DFT results

MgSb2 [No. 71]; DFT-LDA (remark: doubtful: it includes the strain energy of another functional's geometry); formation energy: -0.1 eV per atom
CdO6Sn3Zn2 [No. 156]; r2SCAN meta-GGA; density of states within about 0.4 eV of the Fermi level: 0.173 states/eV per atom
CaCl2I2Rb2 [No. 139], P = 1.5 GPa; MACE-MPA-0 (machine-learned potential); volume: 36 Å³ per atom
paramontroseite vanadium dioxide; DFT (PBEsol); lowest optical phonon at the zone centre (negative if imaginary): 55.35 cm⁻¹
HfMgPt2 [No. 225]; r2SCAN meta-GGA (remark: without LO-TO splitting); highest zone-center phonon frequency: 271 cm⁻¹
Cd2HgZn2Te5 [R3m]; r2SCAN meta-GGA (remark: doubtful); mean lattice thermal conductivity at 300 K: 2.063 W/(m K); lattice thermal conductivity along the c axis at 300 K: 1.274 W/(m K); mean lattice thermal conductivity at 300 K with a single isotope of each element: 2.091 W/(m K)
vanadium disulfide [No. 166]; HSE06+D3(BJ) (remark: without LO-TO splitting); highest zone-center phonon frequency: 444 cm⁻¹ [lab value: VS2 (P-3m1): highest zone-centre phonon = 390 cm⁻¹ (powder, 5 K, far-infrared absorption in a CsI pellet)]
CPbSiSn [No. 160]; DFT-LDA (remark: without LO-TO splitting); highest zone-center phonon frequency: 786 cm⁻¹
Nb2Ru [No. 123]; GAM; lowest optical phonon at the zone centre (negative if imaginary): 105.7 cm⁻¹
MoSi6TiW [No. 42]; r²SCAN+SOC; formation energy: -0.4 eV per atom
NaSbTe2 [No. 12]; PBE0; computed band gap: 1.7 eV [lab value: NaSbTe2 (alloy, Fm-3m): band gap = 0.47 eV]
InScZn2 [No. 123]; r2SCAN meta-GGA; formation energy: -0.3 eV per atom
In2NP [No. 156], -0.75% (0001) biaxial strain; r2SCAN meta-GGA; lattice constant a: 3.823 Å; lattice constant c: 12.71 Å; density: 5.669 g/cm³; mean distance to the nearest neighbour: 2.290 Å; shortest distance from N to its first shell of neighbours: 2.157 Å; longest distance from N to its first shell of neighbours: 2.279 Å
AlAuLiSc [No. 216]; r2SCAN meta-GGA; volume: 16 Å³ per atom
L12 Ni3Sn, under uniaxial strain of +1.6% in the [001] direction; DFT-LDA; volume: 12 Å³ per atom [lab value: unstrained Ni3Sn (Pm-3m): volume = 13.03 Å³/atom (diffraction)]
La6NOSn2 [No. 225]; r2SCAN meta-GGA; formation energy: -1.4 eV per atom
CaF2-type iron disilicide; r2SCAN meta-GGA; density of states within about 0.2 eV of the Fermi level: 0.842 states/eV per atom; mean Fermi velocity: 4.283 10⁵ m/s
Ag2BScSe4 [No. 82]; DFT (PBEsol); bulk modulus: 68 GPa
Mo2Nb2RhTa [No. 107], P = 16 GPa; r²SCAN+SOC; density of states within about 0.4 eV of the Fermi level: 0.608 states/eV per atom
MgPt6Si [No. 123]; DFT (PBEsol); volume: 15 Å³ per atom
Al2InO6Sc [No. 164]; DFT (PBEsol); elastic Debye temperature: 676.8 K
AlNb6W [No. 200]; DFT (PBEsol); bulk modulus: 193 GPa
Ir6RuV [No. 123]; r2SCAN meta-GGA; formation energy: -0.2 eV per atom
HfNb8 [No. 139]; SevenNet-0 (machine-learned potential); formation energy: 0.0 eV per atom
Au2HgS3SnTe [No. 8]; DFT (PBEsol); volume: 26 Å³ per atom
SiV [No. 62]; DFT (PBEsol); volume: 13 Å³ per atom
AsCd2I [No. 122]; HISS; volume: 34 Å³ per atom
La4O4Pb3Sn [No. 107]; HSE06 hybrid DFT (remark: without LO-TO splitting); highest zone-center phonon frequency: 508 cm⁻¹
Zr2FeIn [P4/mmm]; PET-OMat-S (machine-learned potential); bulk modulus: 104 GPa
AlAs3GaIn [No. 8]; r2SCAN meta-GGA; hole mass (harmonic mean over directions): 0.160 m_e; shear modulus (Hill average): 39.66 GPa; Young's modulus (Hill average): 99.73 GPa; Poisson's ratio (Hill average): 0.257; Vickers hardness (empirical estimate): 5.989 GPa
AlCo4Ta [No. 216]; HSE06 hybrid DFT; computed band gap: 0.0 eV
AgAu6Li [No. 65]; HSE03+SOC; density of states within about 0.2 eV of the Fermi level: 0.239 states/eV per atom